| Formula | Space group | Theory | Result | measured |
|---|---|---|---|---|
| monoclinic sodium chromium technetium oxide (Na2Cr2TcO6) | Cm, #8 | r2SCAN+U | atomic volume 11.5 Å³/atom | - |
| BaNi3O6 | P-31m | r2SCAN+U | net magnetic moment μ 0.00 μ_B/atom | - |
| Heusler LiPd2Ge | - | DFT-r2SCAN | shear modulus G 34 GPa; elastic modulus (E) 93 GPa | - |
| tetragonal barium silver tungsten oxide (Ba2AgWO6) | I4/m, #87 | DFT-r2SCAN | net magnetic moment μ 0.00 μ_B/atom | - |
| monoclinic Al3 Sb1 Se4 | C2/m, #12 | r2SCAN+rVV10 | energy relative to the most stable decomposition products 35 meV atom⁻¹ | - |
| Ti2Ni-type Hf2Co | - | DFT-r2SCAN | net magnetic moment μ 0.00 μ_B/atom | - |
| hexagonal zinc molybdenum oxide (ZnMoO4) | P63mc, #186 | DFT-HSE06 | calculated band-gap energy 6.05 eV | ZnMoO4 (wolframite, P2/c): band gap 3.22 eV |
| Cs2PbF6 | P-3m1 | DFT-HSE06 | calculated smallest direct gap 5.80 eV | - |
| GdNiSn | F-43m | DFT-r2SCAN | net magnetic moment μ 2.60 μ_B/atom | - |
| orthorhombic B1 Mg1 S4 Sc1 | Pnma, #62 | r2SCANh | formation energy per atom -1.41 eV per atom | - |
| rhombohedral barium silver rhenium oxide (Ba2AgReO6) | R-3, #148 | DFT-HSE06 | calculated smallest direct gap 2.67 eV | - |
| EuIBr | Pnma | DFT-PBE | atomic volume 33.3 Å³/atom | volume 32.41 Å³/atom (293 K, diffraction) |